First-principles data

r²SCAN run on triclinic Mn11CoP23N (P1) finished: largest atomic magnetic moment = 2.65 μ_B, volume magnetization μ0M = 0.02 T, absolute DOS spin polarization at EF = 31 %
DD-RSH-CAM with spin-orbit coupling run on monoclinic ordered Hg0.75Zn0.25F (P21/c) finished: computed DD-RSH-CAM Eg(min. direct) − Eg(fundamental) = 0.39 eV
r²SCAN run on Zn3Ta2O8 (C2/c) finished: bulk modulus K = 133 GPa
r²SCAN+rVV10 run on triclinic Te24O49 (P1) finished: computed bandgap = 3.14 eV
r²SCAN+rVV10 run on TiRuTe (F-43m), (110) surface finished: surface energy = 1.63 J/m²
r²SCAN run on CdTiO3 (Pnma), (100) surface finished: surface energy = 1.12 J/m²
r²SCAN+rVV10, without spin-orbit coupling, averaged at 300 K, over all directions run on triclinic Cs3K(TeO3)2 (P-1) finished: average effective mass of holes = 4.72 m_0
r²SCAN+rVV10 for the defects, against the other code's G0W0 band edges run on RbScTe2 (R-3m) finished: Fermi-level limit for hole doping measured upward from the one-shot GW valence band top = -0.22 eV, n-type doping limit below the G0W0 CBM = -0.69 eV
r²SCAN run on orthorhombic ZrRuTe (Pnma) finished: G-modulus = 67 GPa, Young's modulus = 176 GPa
r²SCAN0 run on Sr3Y8AgF32 (Cm) finished: ρ_calc = 4.91 g/cm3, E_hull (compound itself excluded from the hull) = 51 meV/atom
HSE06 run on TiNb(PO4)3 (R3c) finished: computed bandgap = 4.63 eV
r²SCAN run on triclinic NaSr4YAlCm(BO3)6 (P1) (remark: the magnetic order is undecided) finished: largest atomic magnetic moment = 6.51 μ_B, volume magnetization μ0M = 0.21 T, energy of the lowest non-ferromagnetic order relative to the ferromagnetic state = 0.0 meV per magnetic atom
r²SCAN+rVV10 run on triclinic Li4HgCdSn2S8(0 1 0) surface (P1) finished: ionization energy (IE) calculated with a semilocal XC functional = 6.46 eV, semi-local DFT electron affinity (EA) = 4.11 eV
r²SCAN+rVV10 run on tetragonal NH4Rb4Mn2Cl9 (I-4m2) finished: ρ_calc = 2.76 g/cm3, E_hull (compound itself excluded from the hull) = 28 meV/atom, crystal binding energy relative to isolated atoms = 3.43 eV per atom
r²SCAN run on tetragonal Y5Ru3(0 0 1) surface (P4/mmm) (remark: on the second side of (001), C next to Y, H to Ru and Y) finished: r2SCAN E_act for surface dissociation of CH4 (gas-phase initial state) = 0.81 eV, r2SCAN energy of CH4 fragments coadsorbed on neighboring sites = -0.67 eV, CH4 dissociation TS energy (r2SCAN) = 0.81 eV
r²SCAN run on rhombohedral CdGa2O4(10-11) surface (R-3m) finished: ionization energy = 5.94 eV
r²SCAN run on rhombohedral Ba6Ta5O18 (R-3m) finished: formation energy = -3.28 eV per atom
r²SCAN run on Sr2NF (Pnma) finished: ρ_calc = 4.62 g/cm3, E_hull (compound itself excluded from the hull) = 31 meV/atom, crystal binding energy relative to isolated atoms = 4.36 eV per atom
r²SCAN run on rhombohedral ScTi2Tc4 (R-3m) finished: bulk modulus K = 201 GPa
HSE06 run on pyrite-type CdS2 (Pa-3) finished: computed bandgap = 2.22 eV
r²SCAN run on cubic MnFeCo2 (Fm-3m) finished: largest atomic magnetic moment = 3.14 μ_B, volume magnetization μ0M = 2.31 T, absolute DOS spin polarization at EF = 29 %, energy of the lowest non-ferromagnetic order relative to the ferromagnetic state = 259 meV per magnetic atom
r²SCAN+rVV10 run on tetragonal RhHg2 (P4/mmm) finished: formation energy = -0.05 eV per atom; vs lab value: formation enthalpy = -13.6 kcal/mol (vapour pressure)
r²SCAN+rVV10 run on tetragonal GeAs2Te4 (P42/m) finished: volume per atom = 34.5 Å3/atom
HSE06 run on monoclinic Y2Hf2Mo7O28 (C2/c) finished: computed Eg^dir = 4.73 eV
the study of doping limits (r²SCAN, against HSE06's band edges) run on wulfenite (PbMoO4) finished: n-type doping limit below the conduction band minimum = 0.29 eV
r²SCAN run on hexagonal LaCo2Al3(11-20) surface (P6/mmm) finished: work function = 3.86 eV
r²SCAN+rVV10 run on monoclinic PtRuSbTe3(0 1 0) surface (P21) finished: surface energy = 0.80 J/m²
evGW0 from r²SCAN run on hexagonal InGaS3 (P61) finished: smallest direct gap from eigenvalue self-consistent GW0 = 3.69 eV; vs lab value: band gap = 2.73 eV (imaging spectroscopic ellipsometry)
r²SCAN+rVV10 run on monoclinic Ir2As2TeSe(1 0 0) surface (P21) finished: surface energy = 1.47 J/m²
r²SCAN run on monoclinic Ni11Pt20Cu4Au4Zn3 (C2/m) (remark: the magnetic order is undecided) finished: largest atomic magnetic moment = 1.13 μ_B, volume magnetization μ0M = 0.32 T, absolute DOS spin polarization at EF = 45 %, energy of the lowest non-ferromagnetic order relative to the ferromagnetic state = 0.0 meV per magnetic atom
HSE06 run on cubic Be3Ga2Hf3O12 (Ia-3d) finished: computed bandgap = 5.13 eV
r²SCAN+rVV10 run on orthorhombic HfGeTe4 (Cmc21), point defect V_Ge×, Ge-rich regime finished: formation enthalpy = 1.43 eV